Calculations on VSnSe4 [P-3m1, No. 164] with PBE+D3(BJ) yield a heat of formation of -0.45 eV per atom.
With PBE, we obtain for Mg6CdFeO8 [P4/mmm, No. 123] (under biaxial strain of -0.5% in the (001) plane) (remark: doubtful) a density of electronic states g(E) within roughly 0.4 eV on either side of the Fermi level of 0.186 states/eV per atom and a near-EF spin polarization of -91.13 %.
With PET-OMat-S+D3(BJ) (machine-learned potential), we obtain for SnSSe [P3m1] (P3m1 order with 40% unlike pairs) a V/N of 24.1 Å3/atom.
Calculations on Bi2O3 [Fdd2] (-1% biaxial strain in the (010) plane) with PET-MAD-S 1.6 (machine-learned potential) yield a V/N of 17.2 Å3/atom. As measured, unstrained Bi2O3 (P-421c) has a volume of 16.91 Å³/atom (diffraction).
Calculations on In2Ga3N5 [C2, No. 5] with PET-MAD-S 1.6+D3(BJ) (machine-learned potential) yield a bulk modulus B of 170 GPa.
Calculations on alpha-Ti3AlC2 (under biaxial strain of +0.75% in the (0001) plane) with PET-OMat-S (machine-learned potential) yield a V/N of 12.9 Å3/atom.
With LAK, we obtain for PtCu [Pm-3m, No. 221] (12 GPa) a theoretical electronic band gap of 0.00 eV.
Calculations on cubic perovskite YAlO3 with WC yield an electron effective mass of 0.45 m_0.
Calculations on GeBiSbS4 [I-4m2, No. 119] with PBE yield a V/N of 24.9 Å3/atom.
With r2SCAN, we obtain for KLiNb2O6 [R3m, No. 160] (under biaxial strain of -0.8% in the (0001) plane) a V/N of 15.3 Å3/atom.
With r2SCAN, we obtain for Sc2AlN3 [P-3m1, No. 164] an electron effective mass of 0.33 m_0.
Calculations on ZrSi3C2Ge2 [Amm2, No. 38] with r2SCAN yield a V/N of 16.5 Å3/atom.
With LDA, we obtain for ilmenite-type MgSnO3 [R-3] an electron effective mass of 0.30 m_0.
Calculations on Mg2ZnO3 [P-3m1] (+2% biaxial strain in the (0001) plane) with PBEsol yield an E_strained − E_unstrained of 5.959 meV atom⁻¹ and an average in-plane normal stress (+ tensile, − compressive) of 4.271 GPa.
With PBEsol, we obtain for RbCuAlN2 [P-4m2, No. 115] (under biaxial strain of +1% in the (001) plane) a density of electronic states g(E) within roughly 0.2 eV on either side of the Fermi level of 0.553 states/eV per atom, a near-EF spin polarization of 22.42 %, a largest single-site spin moment (m_max) of 0.216 μ_B, an E_strained − E_unstrained of 1.507 meV atom⁻¹ and an average in-plane normal stress (+ tensile, − compressive) of 1.317 GPa.
With PBE, we obtain for Sn2ZrTiO6 [Pmm2, No. 25] (+3% [001] uniaxial strain, lateral dimensions fixed) an electron effective mass of 0.35 m_0.
Calculations on Ni [Fm-3m] with PBE yield a V/N of 10.9 Å3/atom. When it is measured, the volume is 10.94 Å³/atom (293 K, diffraction).
With SevenNet-0 (machine-learned potential), we obtain for Ta2O5 [Pmmn] a V/N of 14.2 Å3/atom. As measured, Ta2O5 (Pmmm) has a volume of 12.73 Å³/atom (diffraction).
With HSE06@PBE, we obtain for GaAlBN3 [P3m1, No. 156] (4.5 GPa) a theoretical electronic band gap of 4.74 eV.
Calculations on In4P2AsSb [Pmm2, No. 25] (+2.25% [010] uniaxial strain, lateral dimensions fixed) with PBE+D4 yield an E_strained − E_unstrained of 3.908 meV atom⁻¹ and an applied uniaxial stress (σ > 0 for tension) of 1.959 GPa.
Calculations on AlScSi2O7 [C2] with PBEsol yield a theoretical density of 3.480 g/cm^3, an average nearest-neighbour interatomic distance of 1.693 Å, a lattice parameter a of 6.267 Å, a lattice constant b of 8.136 Å, a unit-cell edge length c of 4.593 Å and a β angle of the conventional unit cell of 102.0 deg.
Calculations on a 2D form of CrSe2 (uniaxial ΔL/L0 = +1% along the in-plane direction orthogonal to a shortest lattice vector) with LDA yield a theoretical electronic band gap of 0.00 eV.
Calculations on Ga2TeSe [R3m, No. 160] with HSE06@PBE yield a theoretical electronic band gap of 0.73 eV. As measured, GaTe0.5Se0.5 (alloy, monoclinic, C2/m) has a band gap of 1.8 eV (nanostructure, photoluminescence).
Calculations on CdZn3O4 [Cm, No. 8] (under biaxial strain of +2.4% in the (001) plane) with PBEsol yield a V/N of 13.0 Å3/atom.